Computed values

SevenNet-l3i5 (machine-learned potential) gives C2 Cd1 Hf4 Sn1 (space group #187) a B<sub>0</sub> of 111 GPa. PET-OMat-S (machine-learned potential) gives TiWSi4 (space group F222) a B<sub>0</sub> of 179 GPa. revPBE predicts that Ag3 Zn1 (space group #65) has a B<sub>0</sub> of 79 GPa. PBEsol predicts that ordered Ge<sub>0.125</sub>Si<sub>0.875</sub>C (space group #156) has a B<sub>0</sub> of 218 GPa. PET-OMAD-S (machine-learned potential) gives AlB5P6 (space group Cm) a B<sub>0</sub> of 142 GPa. PET-MAD-S 1.6 (machine-learned potential) predicts that Ta2TiCN2 (space group Amm2) has a B<sub>0</sub> of 272 GPa. PET-OMAD-S (machine-learned potential) predicts that C2 In1 Pb1 Y6 (space group #123) has a B<sub>0</sub> of 78 GPa. PET-MAD-S 1.6 (machine-learned potential) predicts that Al1 Ga1 P3 Tl1 (space group #44) has a B<sub>0</sub> of 73 GPa. PBEsol predicts that ordered Ga<sub>0.5</sub>Al<sub>0.5</sub>Sb (space group #160) has a B<sub>0</sub> of 53 GPa. MACE-MPA-0 (machine-learned potential) predicts that Al2 Cu1 Ti3 (space group #10) has a B<sub>0</sub> of 118 GPa. SevenNet-l3i5 (machine-learned potential) predicts that ordered LiTa<sub>0.5</sub>Nb<sub>0.5</sub>O<sub>3</sub> (space group #25) has a B<sub>0</sub> of 117 GPa. SevenNet-0 (machine-learned potential) predicts that Hf1 Mg1 Se4 Zn1 (space group #12) has a B<sub>0</sub> of 34 GPa. SevenNet-l3i5 (machine-learned potential) gives Sr2MnAlO6 (space group P4/mmm) a B<sub>0</sub> of 140 GPa. MACE-MPA-0+D3(BJ) (machine-learned potential) gives ordered AlAs<sub>0.8</sub>Sb<sub>0.2</sub> (space group #160) a B<sub>0</sub> of 83 GPa. PBE predicts that Lu3 Pb1 S4 (space group #221) has a B<sub>0</sub> of 82 GPa. PBEsol predicts that TaNbP2 (space group Imm2) has a B<sub>0</sub> of 211 GPa. PET-OMAD-S (machine-learned potential) predicts that ordered In<sub>0.5</sub>Ga<sub>0.5</sub>P<sub>0.5</sub>Sb<sub>0.5</sub> (space group #156) has a B<sub>0</sub> of 54 GPa. PET-OMAD-S (machine-learned potential) predicts that Al2 As1 N1 (space group #115) has a B<sub>0</sub> of 114 GPa. PET-OMAD-S (machine-learned potential) gives δ′-niobium nitride a B<sub>0</sub> of 303 GPa. Experiment gives NbN (hexagonal epsilon-NbN, P63/mmc) a bulk modulus of 360 GPa (powder, synchrotron XRD in diamond-anvil cell). PET-OMat-S+D3(BJ) (machine-learned potential) predicts that WMoS2Se2 (space group P-6m2) has a B<sub>0</sub> of 59 GPa. PBEsol gives ordered Zr<sub>0.5</sub>Ti<sub>0.5</sub>Si (space group #47) a B<sub>0</sub> of 133 GPa. PBEsol gives gold (Au) a B<sub>0</sub> of 177 GPa. Measurements on Au (Fm-3m) find a bulk modulus of 171 GPa (isothermal). EAM (force field) gives Fe9 Ni1 Pt2 (space group #123) (remark: doubtful: it relaxed to a cell whose proportions differ from the given one's by over 8%) a B<sub>0</sub> of 207 GPa. MACE-MPA-0+D3(BJ) (machine-learned potential) predicts that ordered Sn<sub>0.2</sub>Si<sub>0.8</sub>C (space group #160) has a B<sub>0</sub> of 201 GPa.